DFT results

## Sn2Si4C3Ge3 (space group P3m1), neutral tin vacancy (4-fold site), 36 atoms per supercell, pure elements as reference
PBEsol results
formation energy E_f: 4.40 eV

## Si3H, neutral hydrogen vacancy in a sheet, periodic cell with 32 atoms
LDA results
net spin magnetization integrated over the cell: 1 μB
maximum spin magnetic moment on a single atom: 0.209 μB

## CoAgCuPd (space group P3m1)
PBEsol results
net magnetic moment μ: 0.50 μ_B/atom

## rutile MgF2 (110), 13.1 Å thick
HSE06@PBE results
E_vac − E_VBM: 10.77 eV

## K4SeTe (11-20) (space group R-3m), 8.3 Å thick
PBE results
remark: doubtful: it includes the strain energy of another functional's geometry
surface formation energy: 0.23 J m-2

## SiO2 (100) (space group I4_1/amd), 7.0 Å thick
HSE06@PBE results
calculated energy gap: 6.35 eV
measured: bulk SiO2 (phase not stated): band gap = 9.0 eV (indirect)

## BaSeS (space group Cc), (010) surface, 7.4 Å film
r2SCAN results
remark: doubtful: it includes the strain energy of another functional's geometry
surface formation energy: 0.63 J m-2

## Au3In (space group Pmmn)
PBEsol+D3(BJ) results
average DOS within approximately ±0.2 eV of the Fermi level: 0.305 states/eV per atom

## InGaS3 (11-20) (space group R3c), 6.4 Å thick
PBEsol results
E_vac − E_CBM: 4.99 eV

## HfZrN2 (space group P-6m2)
vdW-DF-C09 results
remark: doubtful
mean carrier speed at the Fermi energy: 4.839 10⁵ m/s

## HfZr2Ta3N6 (space group P-62m)
PBE results
density: 12.10 g/cm3
nearest-neighbor distance averaged over all atoms: 2.228 Å
unit-cell parameter a: 5.299 Å
c-axis lattice parameter: 5.578 Å
average distance from Zr to its 6 nearest neighbors: 2.297 Å
average distance from Hf to its 6 nearest neighbors: 2.279 Å

## nitratine (NaNO3) (space group R-3c), F substituting for O, 8.33% F
PBE results
net spin magnetization integrated over the cell: 1 μB
maximum spin magnetic moment on a single atom: 0.189 μB

## In2Sc3AlN6 (space group Cm)
PBEsol results
heat of formation: -1.15 eV atom⁻¹

## Hf4TiC2N3 (space group Cm), neutral nitrogen vacancy (site 1 of 3), 30 atoms per supercell, pure elements as reference
r2SCAN results
remark: doubtful
formation energy E_f: 3.58 eV

## AuCuSn2 (space group P-6m2)
PBEsol results
average DOS within approximately ±0.2 eV of the Fermi level: 0.345 states/eV per atom

## Ta2VC3 (space group Immm)
PET-OMat-S (machine-learned potential) results
atomic volume: 10.6 Å^3/atom

## cubic Laves phase SrPt2, yttrium at the strontium position, on 1 of 8 sublattice sites
PBEsol results
average DOS within approximately ±0.4 eV of the Fermi level: 0.582 states/eV per atom

## nickeline (NiAs) (space group P63/mmc), (11-20) surface, 7.3 Å film
revPBE+SOC results
remark: doubtful: it includes the strain energy of another functional's geometry
surface formation energy: 0.75 J m-2

## AlSb (110), 10.9 Å thick
PBE results
E_vac − E_VBM: 4.82 eV
measured: ionisation energy = 5.22 eV ((110) face)

## Pd6GeSi2 (space group P3), neutral nitrogen in an interstitial position, periodic cell with 27 atoms
PBE results
average DOS within approximately ±0.4 eV of the Fermi level: 0.269 states/eV per atom

## Ru5CuAl6 (space group Cmmm), neutral Ru vacancy (site 2 of 3), 24-atom cell
WC results
average DOS within approximately ±0.4 eV of the Fermi level: 0.410 states/eV per atom

## PtCu2 (100) (space group P2_1/m), 8.9 Å thick
LDA results
work function φ: 5.62 eV

## NiAs-type ZrTe (space group P63/mmc), (11-20) surface, 3.7 Å film
PBEsol results
remark: doubtful: it includes the strain energy of another functional's geometry
surface formation energy: 0.95 J m-2

## KAgO (space group I4/mmm), cobalt at the silver position, on 1 of 12 sublattice sites
PBE results
net spin magnetization integrated over the cell: 2 μB
maximum spin magnetic moment on a single atom: 1.760 μB